Simulation summary

Within r²SCAN, Mo3W (space group P2/m) (-1.2% strain applied along the [001] axis) is found to have an electronic density of states near the Fermi level (within about 0.2 eV) of 0.515 states/eV per atom, an average electron speed at the Fermi level of 7.610 10⁵ m/s and a uniaxial stress (tension positive) of -4.451 GPa.

Within AM05, FeN6Sc5 (space group P-3m1) (remark: doubtful: it includes the strain energy of another functional's geometry) is found to have a ΔEf of -1.85 eV atom⁻¹.

GaIn3Se4 (space group Cmmm) (constrained to the In3GaTe4 lattice) was studied in PBEsol (remark: without LO-TO splitting), where its highest optical phonon frequency at Γ equals 124 1/cm.

Within MS2, cubic strontium titanate (biaxial ε∥ = +1.6%, (110) plane) is found to have a V/N of 12.3 A^3/atom. In the lab, unstrained SrTiO3 (Pm-3m) shows a volume of 11.91 Å³/atom (diffraction).

CN4Nb4Ta (space group Amm2) was studied in LDA, where its calculated E_gap equals 0.00 eV.

Cd2MnTe4Zn (space group Cm) was studied in r²SCAN, where its maximum local spin moment equals 4.310 μB.

Within PBE+rVV10L, GeNi2Si (space group Pmc21) (biaxial ε∥ = +3%, (001) plane) is found to have a calculated E_gap of 0.00 eV.

CGe4Si4Sn (space group R3m) was studied in r²SCAN, where its electronic density of states near the Fermi level (within about 0.2 eV) equals 0.093 states/eV per atom.

BST50 (space group P4mm) (-0.8% strain applied along the [110] axis) was studied in PBEsol (remark: doubtful), where its hole effective mass (harmonic mean over directions) equals 1.167 m0.

C2HfSi (space group P3m1) was studied in LDA, where its calculated minimum vertical band gap equals 1.303 eV.

Within LDA, Al2Mo (space group Fm-3m) (remark: doubtful) is found to have a V/N of 17.9 A^3/atom.

Within SevenNet-l3i5 (machine-learned potential), Ge4STe3 (space group Pm) is found to have a lowest zone-center optical phonon frequency (negative if imaginary) of 37.96 1/cm.

Within PBEsol, Ba2ZrSnO6 (space group P4/mmm) (-2.4% biaxial strain in the (110) plane) is found to have an out-of-plane strain normal to (110) of 1.507 %.

Magnéli phase O9V5 (biaxial ε∥ = +1.6%, (001) plane) was studied in PET-OMat-S (machine-learned potential), where its V/N equals 10.9 A^3/atom. In experiments on unstrained O9V5 (P-1), the volume is 10.00 Å³/atom (diffraction).

Within PBE, CaGa2P2 (space group P63/mmc) (at 1 GPa) is found to have a length of lattice vector a of 3.851 Å, a cell length c of 16.44 Å, a crystallographic density Dx of 3.799 g cm⁻³, a mean nearest-neighbour (NN) spacing of 2.532 Å, a distance from phosphorus to the closest atom in its first coordination shell of 2.437 Å and a distance from P to its farthest first-shell neighbor of 2.437 Å. In the lab, CaGa2P2 (hexagonal, P63/mmc) at ambient pressure shows a = 3.824, c = 16.393 Å (single crystal, 200 K) and a density of 3.853 g/cm³ (single crystal, 200 K, X-ray density).

ReMoO6 (space group P4mm) was studied in r²SCAN (remark: without LO-TO splitting), where its highest optical phonon frequency at Γ equals 944 1/cm.